PET-OMat-S (machine-learned potential) gives CrFeNi2P2 in P-62m (-1.5% biaxial strain in the (0001) plane) a volume per atom of 11.1 Å3/atom.
As measured, unstrained Co1 Mn1 P1 (Pnma) has a volume of 11.68 Å³/atom (diffraction). PBEsol predicts that Co1 Mn1 P1 in Pnma, #62 (biaxially strained by -1% in the (100) plane) has a volume per atom of 10.7 Å3/atom.